DFT results

AlBNAs in R3m, -3% biaxial strain in the (11-20) plane / DFT (r2SCAN) / theoretical Eg: 0.30 eV
PtRh3 in Pmm2, on the lattice of PtAu3 / HSE12s / theoretical Eg: 0.00 eV
BaCaMgTe3 in Cmcm, +3% biaxial strain in the (100) plane, other dimensions held / HSEsol / theoretical Eg: 2.32 eV
MgZnO2 in P4/mmm, +1% uniaxial strain along [110] / DFT (PBEsol) / theoretical Eg: 1.53 eV; vs measured: MgZnO2 (alloy, P63mc): band gap = 4.5 eV (film)
BaCaZnBiAs in Cmc21 / HISS / theoretical Eg: 0.75 eV
Y4CNO2 in I4/mmm, on the lattice of Sc4CNO2 / optB88-vdW / theoretical Eg: 0.00 eV
strontium thioaluminate in I422 / hybrid DFT (HSE06) / theoretical Eg: 4.95 eV
tantalum(IV) carbide in Cmcm, on the lattice of TaB / hybrid DFT (HSE06) / theoretical Eg: 0.00 eV
AlSn3Cu2 in Fmm2, -2.4% uniaxial strain along [010] / DFT (r2SCAN) / theoretical Eg: 0.00 eV
AlHf4N4 in I4/m, at 8 GPa / DFT (r2SCAN) / theoretical Eg: 0.00 eV
Ga2AlN3 in C2221 / DD-RSH-CAM / theoretical Eg: 4.46 eV; vs measured: Ga2AlN3 (alloy, P63mc): band gap = 4.09 eV (film, photoluminescence peak)
Hf2Ti2CN3 in Pmmm, on the lattice of Hf2Zr2CN3 / hybrid DFT (HSE06) / theoretical Eg: 0.00 eV
TiRuFeGe in F-43m, +3% uniaxial strain along [001], other dimensions held / HISS / theoretical Eg: 1.66 eV
SrCaAg2 in Fm-3m / DFT (PBEsol) / theoretical Eg: 0.00 eV
Cu2HgTiSSe3 in Cm, +1.5% shear strain between [001] and [010] / hybrid DFT (HSE06) / theoretical Eg: 1.02 eV
TaV7W2Cr2 in I4mm / hybrid DFT (HSE06) / theoretical Eg: 0.00 eV
palladium(II) selenate in C2/c, +3.6% uniaxial strain along [100], other dimensions held / DD-RSH-CAM / theoretical Eg: 5.45 eV
AlInN2 in P-4m2 / PBE0 / theoretical Eg: 2.94 eV; vs measured: Al0.5In0.5N (alloy, wurtzite, P63mc): optical gap = 2.56 eV (film, sputtered on sapphire, degenerate n-type 10^20-10^21 cm-3, Burstein-Moss shifted)
InGa3PSb3 in P3m1, on the lattice of InGa3PAs3 / r2SCAN+SOC / theoretical Eg: 0.00 eV
CdZn3Se2Te2 in R3m / SCAN+rVV10 / theoretical Eg: 0.32 eV
KAsS2 in P-3m1 / HISS / theoretical Eg: 1.63 eV
La3PS2 in Immm / hybrid DFT (HSE06) / theoretical Eg: 0.00 eV
PtTeF2 in P21/m / hybrid DFT (HSE06) / theoretical Eg: 1.91 eV
GeSiO4 in I41md, +2% uniaxial strain along [110] / PBE0 / theoretical Eg: 5.96 eV
MgTe in F-43m, +0.8% uniaxial strain along [001] / DSH / theoretical Eg: 3.69 eV; vs measured: unstrained MgTe (F-43m): band gap = 3.67 eV (2 K)
Ta2RuAl3 in R-3m / DFT (PBEsol) / theoretical Eg: 0.00 eV
magnesium metavanadate in C2/m / GW (G₀W₀@HSE06) (remark: doubtful: a label or description may not fit the structure that was computed) / theoretical Eg: 5.41 eV
ZrTa in P4/nmm / DFT (LDA) / theoretical Eg: 0.00 eV
SrGeO2 in Pmmn / DFT (PBEsol) / theoretical Eg: 1.89 eV
GaAlB2N4 in Pm, -3% biaxial strain in the (010) plane / DSH / theoretical Eg: 6.11 eV
Al2PSb in R3m, at 2 GPa / B1WC / theoretical Eg: 1.03 eV
β-moly disilicide in P6222, +3.6% shear strain between [1-100] and [0001] / hybrid DFT (HSE06) / theoretical Eg: 0.49 eV